Simulation summary

With r2SCAN, we obtain for HfAg4Zn [F-43m, cubic] an average volume per atom of 18.1 Å^3/atom. With HSEsol, we obtain for Zr6PdSn [P3, trigonal] a calculated energy gap of 0.00 eV. Calculations on Mn2Pt3Ni3 [Cm, monoclinic] with PET-OMat-S (machine-learned potential) (remark: not the ground state) yield a bulk modulus B of 163 GPa. Measurements on C5H6N2O5 (P-1) at ambient pressure find a volume of 9.51 Å³/atom (298 K, diffraction). With rVV10, we obtain for C5H6N2O5 [P-1, triclinic] (under 4 GPa pressure) an average volume per atom of 7.7 Å^3/atom. Calculations on TiSi [P4/mmm] (on the lattice of TiAl) with SCAN yield a Fermi-surface average of v_F of 4.621 10⁵ m/s. Calculations on Cu2CdGeSeS3 [P1] (P1 order with 50% unlike pairs) with HSE06 yield a total energy with respect to the Cm configuration with 67% unlike-atom pairs of 18.11 meV/atom. With SOGGA, we obtain for Ni7Si [Fm-3m, cubic] (uniaxial strain ε = +2.4% along [111]) an electronic DOS in a window of about ±0.2 eV centered on the Fermi energy of 1.302 states/eV per atom, a spin polarization around the Fermi energy of -60.43 %, a largest local spin magnetic moment μ_spin of 0.528 μ_B, a strain energy E_s of 6.218 meV/atom and a uniaxial stress (tension positive) of 8.188 GPa. Calculations on CoPd2 [Immm, orthorhombic] (moments aligned in the same direction) with PBEsol yield an average volume per atom of 13.4 Å^3/atom. Calculations on HfZr3O8 [I-42m, tetragonal] (+1.5% biaxial (100) strain at constant perpendicular cell length) with HSE06 yield a R(589 nm) of 13.59 %, a 589 nm refractive index of 2.167, a 589 nm extinction coefficient of 0.000 and a 193 nm refractive index of 2.956. With LDA, we obtain for C6H9N3Te2 [P21] (remark: doubtful) a hole conductivity effective mass (directional harmonic mean) of 2.551 m₀. Calculations on Ca2LuPt7P3 [I-4m2, tetragonal] with MACE-MPA-0 (machine-learned potential) yield a Voigt–Reuss–Hill shear modulus of 40.54 GPa, a polycrystalline Young's modulus (Hill) of 110.6 GPa, an elastic stiffness coefficient c11 of 186.9 GPa, an elastic stiffness coefficient c12 of 107.6 GPa, an elastic stiffness coefficient c13 of 101.8 GPa and an elastic stiffness coefficient c33 of 221.9 GPa. Calculations on Ge4SSeTe2 [R3m] (R3m order with 30% unlike pairs) with SCAN (remark: doubtful: it includes the strain energy of another functional's geometry) yield a ΔE_f of -0.10 eV atom⁻¹.